Calculations on Au2RhZr (P4/mmm) with BEEF-vdW yield a lowest optical phonon at the zone centre (negative if imaginary) of 79.02 cm⁻¹.
With r²SCAN, we obtain for Ag2Cu3Zn (P4/mmm) a volume of 13.8 Å³ per atom.
Calculations on Ga3B4As7 (R3m) with r²SCAN (remark: without LO-TO splitting) yield a top optical phonon of 665 cm⁻¹.
With PBEsol+D3(BJ), we obtain for LuSbCl6 (C2) (remark: without LO-TO splitting) a top optical phonon of 269 cm⁻¹.
Calculations on GaRhHfMg (F-43m) with PBEsol+SOC yield a density of states within about 0.2 eV of the Fermi level of 0.503 states/eV per atom.
Calculations on NiCuSrP2 (I-4m2) with GGA-PBEsol (remark: without LO-TO splitting) yield a top optical phonon of 318 cm⁻¹.
Experiment gives SnZnAs2 (I-42d) a formation enthalpy of -58.6 kJ/mol. Calculations on chalcopyrite SnZnAs2 with PET-OMAD-S (machine-learned potential) yield an energy of formation of -0.15 eV per atom.
Calculations on PdRu7 (Im-3m) with HSE yield a calculated band gap of 0.00 eV.
Calculations on Sn2Ni2ScLa (P-3m1) with r²SCAN yield a volume of 20.9 Å³ per atom.
Calculations on Au2Pt2Mo (P-3m1) (under uniaxial strain of +2% in the [1-100] direction, other dimensions fixed) with vdW-DF3-opt1 yield a density of states within about 0.2 eV of the Fermi level of 0.875 states/eV per atom, an energy relative to the unstrained cell of 4.887 meV/atom and a uniaxial stress, positive in tension of 5.336 GPa.
Calculations on BeSe (P4_2/mnm) (under uniaxial strain of +1% in the [001] direction) with PBEsol0 yield a volume of 17.6 Å³ per atom.
Calculations on AlVTi2C2 (P3m1) with rMS-RPBEl yield a density of states within about 0.4 eV of the Fermi level of 0.358 states/eV per atom.
Calculations on NiRuV (P-6m2) with PET-OMat-S (machine-learned potential) yield a volume of 12.7 Å³ per atom.
Calculations on AlNi2Nb (P6_3/mmc) with GGA-PBEsol yield a volume of 13.3 Å³ per atom.
With r2SCAN+rVV10, we obtain for SnIn2Ni3 (P6/mmm) a volume of 16.8 Å³ per atom.
Calculations on Al2InN3 (P-3m1) (pressure: 6 GPa) with PBEsol on HSE06 bands+SOC yield an electron mobility at 300 K (mean over directions) of 478.4 cm²/(V s), an electron mobility at 300 K (in the basal plane) of 453.7 cm²/(V s), an electron mobility at 300 K (along c) of 527.8 cm²/(V s), a hole mobility at 300 K (mean over directions) of 50.52 cm²/(V s), a hole mobility at 300 K (in the basal plane) of 33.66 cm²/(V s) and a hole mobility at 300 K (along c) of 84.25 cm²/(V s).
With HSE, we obtain for ZnHg2CdTe4 (P-4m2) an energy of formation of -0.43 eV per atom.
Calculations on SnTiZn2O6 (R3) with GW (G₀W₀@PBEsol) yield a calculated band gap of 4.30 eV.
Calculations on NiSiO3 (R-3) (-0.75% uniaxial strain along [0001]) with HSE yield a lattice constant a of 4.709 Å, a lattice constant c of 13.52 Å, a density of 5.172 g/cm³, a mean distance to the nearest neighbour of 1.806 Å, a shortest distance from Si to its first shell of neighbours of 1.758 Å and a longest distance from Si to its first shell of neighbours of 1.816 Å.
With MACE-MPA-0 (machine-learned potential), we obtain for Fe2Pt5Ni (I4/mmm) (-1.2% (001) biaxial strain) (remark: without LO-TO splitting) a top optical phonon of 230 cm⁻¹.
With PET-OMat-S (machine-learned potential), we obtain for Ga2Zn2TbSr (P-3m1) an energy of formation of -0.51 eV per atom.
With GGA-PBEsol, we obtain for NbS (Pnma) (lattice parameters set to VS values) a density of states within about 0.4 eV of the Fermi level of 0.480 states/eV per atom.
When unstrained Co2Si (Pnma) is measured, the volume is 10.89 Å³/atom (diffraction). With r2SCAN+rVV10, we obtain for Co2Si (Fm-3m) (-1% (001) biaxial strain) a volume of 11.7 Å³ per atom.
With HSE, we obtain for AgCNS (Pnnm) (-0.75% (001) biaxial strain) a longest distance from C to its first shell of neighbours of 1.158 Å and a strain normal to the (001) plane of 0.524 %.